First-principles data

RuW2MoC4 (Pmm2)
functional: PBE
computed band-gap energy: 0.00 eV

NaSbF6 (Fm-3m), +3% [111] uniaxial strain, lateral dimensions fixed
functional: HSE06@PBE
computed band-gap energy: 7.66 eV

ordered Al0.5In0.5N (R-3m)
functional: r²SCAN
computed band-gap energy: 2.50 eV
lab value: Al0.5In0.5N (alloy, wurtzite, P63mc): optical gap = 2.56 eV (film, sputtered on sapphire, degenerate n-type 10^20-10^21 cm-3, Burstein-Moss shifted)

magnesite (MgCO3), external pressure of 9 GPa
functional: HSE06@PBE
computed band-gap energy: 7.27 eV

Li2SiN2 (I4/mmm), in the Li2CN2 lattice
functional: optB86b-vdW
computed band-gap energy: 0.52 eV

A-type La2O3, +1% [11-20] uniaxial strain, lateral dimensions fixed
functional: HSE06@PBE
computed band-gap energy: 5.70 eV
lab value: unstrained La2O3 (P-3m1): band gap = 6.0 eV (approximate)

SrFe2As2 (Fmmm)
functional: revTPSS
computed band-gap energy: 0.00 eV

fluorite-type PtAl2, biaxially strained by +2.4% in the (110) plane
functional: WC
computed band-gap energy: 0.00 eV
lab value: unstrained PtAl2 (Fm-3m): band gap = 0 eV (a metal, no gap)

ordered In0.5Al0.5P (P-4m2)
functional: PBEsol
computed band-gap energy: 1.50 eV
lab value: In0.5Al0.5P (alloy, F-43m): smallest direct gap = 2.69 eV (film, 5 K)

MgO, applied [110]–[001] shear of +3%
functional: PBE0@PBE
computed band-gap energy: 7.03 eV
lab value: unstrained MgO (Fm-3m): band gap = 7.8 eV

YPb3 (Pm-3m)
functional: LDA
computed band-gap energy: 0.00 eV
lab value: band gap = 0 eV (L1_2, a metal, no gap)

LaSe (Fm-3m), on the lattice of LaTe
functional: PBE+D3(BJ)
computed band-gap energy: 0.00 eV
lab value: unstrained LaSe (NaCl type, Fm-3m): band gap = 0 eV (a metal, no gap)